Ca2Fe3O8 (P-1) by r2SCAN+U → enthalpy of formation -2.00 eV/atom
InAsO4·H2O (P-1) by r2SCAN+rVV10 → enthalpy of formation -1.47 eV/atom
YbPO4 (I41/a) by r2SCAN → enthalpy of formation -3.01 eV/atom [experiment: YbPO4 (I41/amd): formation enthalpy -1937 kJ/mol (powder, 298 K, oxide-melt drop solution calorimetry)]
Y3ScIn4 (Im-3m) by PBE → enthalpy of formation -0.47 eV/atom